DFT results

Calculations on pyrochlore Ca2Ta2O7 with SevenNet-l3i5 (machine-learned potential) yield an atomic volume of 13.3 Å3/atom. As measured, Ca2Ta2O7 (Fd-3m) has a volume of 12.67 Å³/atom (diffraction).
With PET-OMAD-S (machine-learned potential), we obtain for Ga2SbTe4 (space group I4/m) an atomic volume of 29.8 Å3/atom.
Calculations on Ba2Ga3Si (space group Amm2) with PBEsol yield an atomic volume of 26.9 Å3/atom.
With PET-MAD-S 1.6 (machine-learned potential), we obtain for Al3As2Sb (space group P3m1) (at 4 GPa) an atomic volume of 23.7 Å3/atom.